| Formula | Space group | System | measured | Method | Remark | Result |
|---|---|---|---|---|---|---|
| GaAl2As2Sb | Imm2 | under biaxial strain of +3.6% in the (010) plane, other dimensions fixed | - | LDA | - | energy relative to the unstrained cell 28.93 meV/atom; mean in-plane stress, positive in tension 5.104 GPa |
| FeGe2 | I4/mcm | +2.4% biaxial strain in the (110) plane, other dimensions held | unstrained FeGe2 (tetragonal Al2Cu type, I4/mcm): ordered moment = 1.2 μB (for Fe) | r2SCAN | - | density of states within about 0.2 eV of the Fermi level 0.371 states/eV per atom; spin polarisation near the Fermi level 3.91 %; largest spin moment on one atom 2.222 μB; energy relative to the unstrained cell 12.01 meV/atom; mean in-plane stress, positive in tension 5.527 GPa |
| Zn3CdSSe3 | R3m | - | - | r2SCAN | - | calculated band gap 0.00 eV |
| moganite (SiO2) | - | -1.5% (100) biaxial strain | unstrained SiO2 (amorphous): electronic permittivity = 2.25; unstrained SiO2 (α-quartz, P3121): refractive index = 1.5442 (at 589.2 nm) | r2SCAN | - | lowest optical phonon at the zone centre (negative if imaginary) 67.16 cm⁻¹; mean electronic relative permittivity 2.413; long-wavelength refractive index (mean over directions) 1.554 |
| YZnPO | P4/nmm | - | - | GW (G0W0 from HSE06) | - | calculated band gap 2.21 eV |
| K2GeBr4 | C2/m | - | - | HSE06 | - | calculated smallest direct gap 3.385 eV |
| LaInF6 | Fm-3m | -1% (001) biaxial strain | - | r2SCAN | - | lowest optical phonon at the zone centre (negative if imaginary) -58.05 cm⁻¹; mean electronic relative permittivity 1.964; long-wavelength refractive index (mean over directions) 1.401; birefringence (extraordinary less ordinary index) 0.000 |
| VFe2Ga | Fm-3m | - | - | LDA | - | calculated band gap 0.00 eV |
| HgGeTe | P3m1 | - | - | LDA | - | calculated band gap 0.00 eV |
| Ca2Li2SeTeF2 | P4mm | - | - | LDA | - | mean electron mass 0.37 m_e |
| MgSiAsP | I2_12_12_1 | - | - | PBEsol | - | bulk modulus 69 GPa |
| Zr2S | P6_3/mmc | uniaxial strain ∥ [0001]: -0.75% | - | GFN1-xTB (tight binding) | - | calculated band gap 0.00 eV |
| CaTiCu2 | P4/mmm | - | - | PBEsol | - | elastic constant C12 67.38 GPa; elastic constant C13 52.97 GPa; elastic constant C33 143.4 GPa; elastic constant C44 36.10 GPa; largest spin moment on one atom 0.215 μB; Drude plasma energy (mean over directions) 3.804 eV |
| CaAu2Sn2 | I4/mmm | - | - | r2SCAN | - | density of states within about 0.2 eV of the Fermi level 0.319 states/eV per atom |
| ZrAu | P4/nmm | - | - | PBEsol | - | energy of formation -0.58 eV/atom |
| GaAlP2 | P3m1 | under +1.2% shear between [1-100] and [0001] | - | r2SCAN | - | energy relative to the unstrained cell 0.396 meV/atom; shear stress 0.526 GPa |
| TiZrTaSe6 | P3m1 | - | - | rVV10 | - | density of states within about 0.2 eV of the Fermi level 0.424 states/eV per atom |
| RuGa2 | Fddd | +1% biaxial strain in the (100) plane | - | SCAN | - | calculated smallest direct gap 1.203 eV |
| TiTa2Nb3 | P4/mmm | - | - | HSE06 | without LO-TO splitting | top optical phonon 199 cm-1 |
| BaTiN2 | P4/nmm | - | - | GAM | - | elastic constant C13 52.42 GPa; elastic constant C33 111.4 GPa; elastic constant C44 36.95 GPa; Poisson's ratio (Hill average) 0.284; longitudinal speed of sound in a polycrystal 5.386 km/s; transverse speed of sound in a polycrystal 2.956 km/s |
| Zr4PdLi | P4/mmm | - | - | HSE06 | - | bulk modulus 72 GPa |
| L12 TiPd3 | - | - | - | CHGNet 0.3.0 (machine-learned potential) | - | lowest optical phonon at the zone centre (negative if imaginary) 75.77 cm⁻¹ |
| CdZn5Se6 | P-4m2 | - | CdZn5Se6 (alloy, F-43m): band gap = 2.43 eV (295 K, free-exciton photoluminescence) | revTPSS | - | calculated band gap 1.28 eV |
| Ca2AgCd | Fm-3m | lattice fixed to that of Ca2AgIn | - | r2SCAN | - | phonon-limited resistivity at 300 K 12.2 μΩ cm |